DFT results

Li4FeOsO6 [C2] / PBE+U / max. atomic spin moment m_s: 4.220 μ_B
gamma-Ni2SiO4, ISPIN = 1 / r²SCAN (remark: doubtful: it includes the strain energy of another functional's geometry) / energy with respect to the ferromagnetically initialized state: 1580 meV per Ni atom
forsterite (Mg2SiO4) [Pnma] / r²SCAN / m_e*: 0.42 m_0
Cu2In3Sn [Amm2], 3 GPa / r²SCAN / near-Fermi-level density of states (DOS, window half-width ≈ 0.2 eV): 0.351 states/eV per atom
In3GaTe4 [Cm] / PBE+D3(BJ) / cell volume per atom: 34 A^3/atom
FeCoB2 [Pmc21] / GGA-PBE / cell volume per atom: 8 A^3/atom
α-MnS [Fm-3m] / revPBE (remark: not the ground state) / near-Fermi-level density of states (DOS, window half-width ≈ 0.2 eV): 0.484 states/eV per atom / avg. Fermi velocity v_F: 5.433 10⁵ m/s / spin polarisation in the vicinity of the Fermi level: 2.50 % / max. atomic spin moment m_s: 4.165 μ_B [experimental value: ordered moment 4.54 μB (powder, for Mn, 4.2 K, neutron diffraction)]
Pb2GeSiO8 [P-4m2] / HSE06@PBE / theoretical E_g^dir: 2.417 eV
InS [P63/mmc] / LDA / lowest zone-center optical phonon frequency (negative if imaginary): 24.33 cm⁻¹
ε-TiH2 [I4/mmm] / r²SCAN / near-Fermi-level density of states (DOS, window half-width ≈ 0.2 eV): 0.335 states/eV per atom
FePtNi2 [Pmmm], -2.4% equibiaxial strain in (001) / PET-OMat-S (machine-learned potential) / cell volume per atom: 12 A^3/atom
SrAl2HfO6 [P4/mmm] / MACE-MPA-0 (machine-learned potential) / bulk elastic modulus: 184 GPa